First-principles data

According to r2SCAN meta-GGA, NbTa2AsB2 (space group Amm2, orthorhombic) (on the lattice of Ta2NbAsP2) has a D(E) averaged from about 0.2 eV below to about 0.2 eV above E_F of 0.659 states/eV per atom.

At the DFT-LDA level, PbLi2GeS4 (space group I-42m, tetragonal) (+1.2% uniaxial strain along [001]) shows a volume of 19.9 A^3/atom.

According to PET-OMAD-S (machine-learned potential), rhombohedral TiBaO3 (at 8 GPa) has a min. optical phonon freq. at Γ (imag. as negative) of 84.79 1/cm.

At the DFT (PBEsol) level, ZnBa2O2I2 (space group C2/m, monoclinic) shows a Θ_D (elastic) of 192.9 K.

At the RS-DDH level, beta-HgCu2I4 (space group I-42m, tetragonal) shows a theoretical minimum direct band gap of 2.091 eV. Experiment gives HgCu2I4 (I-42m) a band gap of 1.96 eV (film, optical measurement).

According to DFT (PBEsol), Ga6P3NSb2 (space group Cm, monoclinic) has a volume of 20.8 A^3/atom.

According to DFT (PBEsol), ordered In0.25Al0.75N (space group R3m, rhombohedral) (+1.2% biaxial strain in the (0001) plane) has a unit-cell parameter a of 3.231 Å, a lattice constant c of 31.49 Å, a theoretical density of 4.405 g cm⁻³, a nearest-neighbor distance averaged over all atoms of 1.917 Å, a min. In–1NN distance of 2.075 Å and a longest center-to-vertex distance in the In coordination polyhedron of 2.171 Å.

At the PET-OMAD-S (machine-learned potential) level, Zr3MgN (space group Pmmm, orthorhombic) (-2.4% biaxial strain in the (100) plane) shows a volume of 17.8 A^3/atom.

According to r2SCAN meta-GGA, HfNbCr4 (space group F-43m) (-1.5% biaxial strain in the (110) plane) has a D(E) averaged from about 0.2 eV below to about 0.2 eV above E_F of 0.560 states/eV per atom, an energy relative to the unstrained structure of 7.032 meV/atom and a mean in-plane stress σ_∥ (positive = tensile) of -5.379 GPa.

At the r2SCAN meta-GGA level, GaCuSiO4 (space group Imma, orthorhombic) shows a theoretical density of 5.527 g cm⁻³, a nearest-neighbor distance averaged over all atoms of 1.747 Å, a unit-cell parameter a of 5.538 Å, a unit cell dimension b of 6.244 Å, a lattice constant c of 7.832 Å and a ⟨d_NN⟩ (Ga site, 6-fold coordination) of 2.047 Å.

According to PET-OMAD-S (machine-learned potential), Pt4MgY3Sb4 (space group P-43m, cubic) has a heat of formation of -1.07 eV atom⁻¹.

According to PET-OMAD-S (machine-learned potential), LaRbSeTe (space group R3m, rhombohedral) has a bulk modulus K of 28 GPa.